Computed values

## SbAsSe3 in Pnma
r2SCAN+rVV10 results
elastic shear modulus: 17 GPa
Young's modulus: 43 GPa

## Ta2Co3Si in P63/mmc
r²SCAN results
atomic volume: 12.5 A^3/atom

## MgHgCd2Te4 in I-42m
r2SCANh results
computed minimum direct band gap: 1.67 eV
volumetric mass density: 5.72 g/cm3
energy relative to the most stable decomposition products: 6 meV/atom

## Co2TiSn in P4/mmm
r²SCAN results
maximum on-site magnetic moment: 1.41 μ_B
spontaneous magnetization: 0.00 T
Fermi-level spin polarization magnitude: 0.00 %
E(lowest non-FM order) − E(FM): -21 meV per magnetic atom
experimental value: Co2TiSn (Fm-3m): ordered moment = 1.03 μB (for Co, Moment per Co); Co2TiSn (Heusler, L2_1, Fm-3m): saturation moment per atom = 0.472 μB